DFT results

Calculations on cubic perovskite lead metastannate with PBE yield a volume of 14.0 Å³/atom. When PbSnO3 (Fd-3m) is measured, the volume is 15.39 Å³/atom (diffraction).
Calculations on B31 nickel monosilicide ((001) plane strained biaxially by -1.6%) with PBEsol yield a longest distance from Si to its first shell of neighbours of 2.616 Å and a strain normal to the (001) plane of 1.843 %.
With RPBE, we obtain for Ti$_{3}$PtS$_{8}$ in R$\bar{3}$m (keeping the Sn$_{3}$PtS$_{8}$ lattice) a calculated band gap of 0.24 eV.
Calculations on Zn3SSeTe in P3m1 (+1.5% biaxial strain in the (0001) plane) with PBE yield a lattice constant a of 4.158 Å, a lattice constant c of 9.952 Å, a density of 4.844 g/cm³, a mean distance to the nearest neighbour of 2.467 Å, a shortest distance from Zn to its first shell of neighbours of 2.350 Å and a longest distance from Zn to its first shell of neighbours of 2.662 Å.
Calculations on Zn$_{2}$GaSi in Fm$\bar{3}$m with PBEsol yield a volume of 15.9 Å³/atom.
Calculations on Nb2S5 in C2/m with PBE yield a volume of 31.0 Å³/atom.
Calculations on hexagonal GeSb2Te4 in R-3m with rev-vdW-DF2 yield a calculated smallest direct gap of 0.253 eV.
With PBE, we obtain for ReCrO$_{4}$ in Immm a longest distance from Cr to its first shell of neighbours of 2.103 Å.
Calculations on TaNb$_{3}$Co$_{8}$ in P3m1 (FM) with r²SCAN (remark: doubtful) yield a magnetic moment of 0.91 μB/atom.
Calculations on WOSe in P$\bar{6}$m2 with HSE06 (remark: doubtful: the step to a band edge, which was taken from another method's bands, may not hold here) yield a calculated band gap of 0.00 eV.
Calculations on titanium aluminide in P4/nmm with LDA yield a volume of 15.6 Å³/atom.
Calculations on Ti3PtSi4 in Pm (+1.5% uniaxial strain along [010], other dimensions held) with PET-OMat-S (machine-learned potential) yield an energy relative to the unstrained cell of 2.414 meV/atom and a uniaxial stress, positive in tension of 3.280 GPa.
Calculations on a two-dimensional crystal of Hf$_{2}$Se$_{3}$S (uniaxially strained by +1.6% along a shortest lattice vector) with PBE0@PBE yield an ionization potential of 6.40 eV.
With PBE, we obtain for SrHfAs6 in Cm a density of states within about 0.2 eV of the Fermi level of 0.393 states/eV per atom.
With PBEsol, we obtain for Fe$_{3}$Sn in Fm$\bar{3}$m a bulk modulus of 169 GPa.
With SCAN, we obtain for Ti$_{9}$Nb in P$\bar{6}$m2 (+3% [0001] uniaxial strain) a density of states within about 0.2 eV of the Fermi level of 1.118 states/eV per atom.
Calculations on Cd$_{2}$ZnTe$_{3}$ in Imm2 ((010) plane strained biaxially by -2%) with PW91 yield a calculated smallest direct gap of 0.795 eV.
With MACE-MPA-0 (machine-learned potential), we obtain for Te6O11Br2 in Cmcm (+3% shear strain between [001] and [010]) an energy relative to the unstrained cell of 0.450 meV/atom and a shear stress of 0.272 GPa.
Calculations on L12 PdCu$_{3}$ (optimized from Pm-3m input geometry) with r²SCAN (remark: doubtful: it includes the strain energy of another functional's geometry) yield an energy relative to the P4/mmm (form 1) structure of 3.63 meV/atom.
With PBEsol, we obtain for Mg$_{4}$SnGeSi$_{2}$O$_{12}$ in P1 ((100) plane strained biaxially by +2%) an electron effective mass of 0.47 m_e.
Calculations on Fe2Co2N in P4/mmm (at 2.5 GPa) with vdW-DF-C09 yield a magnetic moment of 1.54 μB/atom.
With B3LYP, we obtain for sulphur in P3$_{2}$21 a calculated smallest direct gap of 3.573 eV.
With r²SCAN, we obtain for AlV$_{2}$O$_{4}$ in Fd$\bar{3}$m (relaxed from Imma) (remark: not the ground state; doubtful: the cell's symmetry or starting geometry may have kept it from a lower structure) a shortest distance from V to another atom of 2.077 Å.
Calculations on Ba$_{3}$SrTe$_{4}$ in Pm$\bar{3}$m with HSE06@PBE yield a calculated smallest direct gap of 2.182 eV.